Simulation summary

1. LiDyS2 (R-3m, #166): r2SCAN (remark: 4f moments left out) total magnetic moment per atom 0.00 μB/atom
2. K2ZnO2 (Ibam): HSE06 total magnetic moment per atom 0.00 μB/atom
3. Ru2MnSn (Fm-3m): r2SCAN maximum on-site magnetic moment 3.63 μB, magnetic polarization J 0.00 T, absolute spin polarisation at the Fermi level 0.0 %, energy of the lowest non-ferromagnetic order relative to the ferromagnetic state -108 meV per magnetic atom [measured: ordered moment = 3.4 μB (for Mn, 15 K, neutron powder diffraction)]
4. AgBAs2S5 (P2, #3): HSE06 calculated bandgap energy 2.00 eV
5. MgPt3B (P-62m): r2SCAN shear elastic modulus 38.4 GPa, Young's modulus 108 GPa
6. MgRuSi (Pnma, #62), (101) slab: r2SCAN surface energy 1.37 J/m^2
7. LaH(CN2) (P2_1/m, #11): r²SCAN+rVV10 formation energy -0.92 eV atom⁻¹
8. NaAc2ReO6 (Fm-3m): r2SCAN maximum on-site magnetic moment 0.87 μB, magnetic polarization J 0.17 T, absolute spin polarisation at the Fermi level 100 %, energy of the lowest non-ferromagnetic order relative to the ferromagnetic state 33 meV per magnetic atom